Simulation summary

formula	space group	theory	remark	result	observed
Ba1 Ca2 Cl8 Mn1	P2/m	HSE06	-	theoretical min. direct gap 5.61 eV	-
Cr1 O8 P2 Ti1	P1	HSE06	-	theoretical min. direct gap 1.63 eV	-
Cd2 Cl1 P3	C2/c	HSE06	-	theoretical min. direct gap 2.36 eV; theoretical band gap including spin-orbit coupling 1.91 eV	band gap 1.87 eV (powder)
Co1 Cs1 Pu1 Se3	Cmcm	HSE06	-	theoretical min. direct gap 1.42 eV	-
Br8 K3 Pb1 Rb3	R-3m	r²SCAN+rVV10	-	theoretical min. direct gap 4.39 eV; theoretical band gap including spin-orbit coupling 3.63 eV	-
Dy1 O6 Rb3 Tm2	C2/m	HSE06	4f levels left out	theoretical min. direct gap 5.22 eV	-
Bi1 Cl6 Na1 Sn1	P-31c	r²SCAN+rVV10	-	theoretical min. direct gap 2.65 eV; theoretical band gap including spin-orbit coupling 1.65 eV	-
Ag1 La1 Se1 Te1	P21/c	HSE06	-	theoretical min. direct gap 1.21 eV; theoretical band gap including spin-orbit coupling 1.00 eV; theoretical lowest direct energy gap with spin–orbit effects 1.00 eV	-
CrH2P3O10·2H2O	P2/c	HSE06	-	theoretical min. direct gap 5.46 eV	-
hexagonal BaF2	-	HSE06	-	theoretical min. direct gap 8.17 eV; theoretical band gap including spin-orbit coupling 7.99 eV	BaF2 (Fm-3m): smallest direct gap 11.0 eV (far-UV reflectance), band gap 10.5 eV
As2 K2 Ni1	Cmcm	HSE06	-	theoretical min. direct gap 1.40 eV; theoretical band gap including spin-orbit coupling 1.40 eV	-
K2Tl2MnO6	C2/m	HSE06	-	theoretical min. direct gap 2.58 eV; theoretical band gap including spin-orbit coupling 2.58 eV	-
Ca3 Na2 Pa1 Te6	C2/m	r²SCAN+rVV10	-	theoretical min. direct gap 1.00 eV; theoretical band gap including spin-orbit coupling 0.81 eV	-
Ga2 S1 Se2	I41md	r²SCAN+rVV10	-	theoretical min. direct gap 2.34 eV	-
Bi2 O2 Sr2 Te3	C2/m	GW (G₀W₀@r²SCAN)	-	theoretical min. direct gap 1.90 eV; Z_VBM 0.76; Z factor at the conduction band edge 0.78; theoretical band gap including spin-orbit coupling 1.14 eV; theoretical lowest direct energy gap with spin–orbit effects 1.14 eV	-
KNaZrSe3	C2/c	r²SCAN+rVV10	-	theoretical min. direct gap 1.92 eV	-